Calculations on CsCl<sub>2</sub> (space group I4/mmm) (-1.5% axial strain in the [100] direction) with r²SCAN yield a static dielectric constant of 9.3. With evGW@r2SCAN, we obtain for Cu<sub>2</sub>CdGeTeSSe<sub>2</sub> (space group Cm) a calculated band gap of 0.41 eV. Calculations on BaCaZnP2 (space group Cmc21) with HSE yield a calculated band gap of 1.24 eV. Calculations on Fe<sub>3</sub>Zn (space group P4/mmm) with r²SCAN yield a lowest optical phonon at the zone centre (negative if imaginary) of 104.4 cm⁻¹. Calculations on WIr<sub>2</sub>Ni (space group I4/mmm) with HSE yield a density of states within about 0.2 eV of the Fermi level of 0.540 states/eV per atom and a mean Fermi velocity of 4.957 10⁵ m/s. Calculations on Ta<sub>4</sub>Ti<sub>2</sub>C<sub>3</sub> (space group P31m) with HSE yield a volume of 13.5 Å³/atom. With r2SCAN0+SOC, we obtain for CdBe<sub>7</sub>S<sub>5</sub>Se<sub>3</sub> (space group P3m1) a volume of 16.5 Å³/atom. With MS-B86bl, we obtain for Os<sub>3</sub>As<sub>2</sub> (space group P-3m1) (applied [0001]–[11-20] shear of +4.5%) a density of states within about 0.2 eV of the Fermi level of 0.686 states/eV per atom, an energy relative to the unstrained cell of 8.939 meV/atom and a shear stress of 4.106 GPa. Calculations on Hf<sub>2</sub>CoCu (space group Fm-3m) with GGA-PBEsol yield a volume of 15.7 Å³/atom. With GGA-PBEsol, we obtain for W<sub>4</sub>Nb<sub>2</sub>C<sub>3</sub>Si<sub>3</sub> (space group P3m1) a volume of 12.7 Å³/atom. With r²SCAN, we obtain for ZnSiAsP (space group I2<sub>1</sub>2<sub>1</sub>2<sub>1</sub>) a mean electronic relative permittivity of 10.18 and a long-wavelength refractive index (mean over directions) of 3.191. Measurements on Co3V2O8 (Cmce) find a volume of 11.07 Å³/atom (diffraction). With CHGNet 0.3.0 (machine-learned potential), we obtain for Co<sub>3</sub>V<sub>2</sub>O<sub>8</sub> (cobalt(II) orthovanadate) (space group P-1) a volume of 12.9 Å³/atom. With HSE, we obtain for ZrFe5O3 (space group P31m) (on the lattice of ZrTi5O3) a calculated band gap of 0.00 eV. Calculations on MgInSc<sub>2</sub>Ni (space group Cmcm) with TM yield a formation energy of -0.33 eV/atom. Calculations on TaNbRu4Co2 (space group I4/mmm) with GGA-PBEsol yield a formation energy of -0.18 eV/atom. With HSE, we obtain for MgSiAs<sub>2</sub> (magnesium silicon arsenide) (space group Cm) (remark: doubtful: it includes the strain energy of another functional's geometry) a formation energy of -0.35 eV/atom.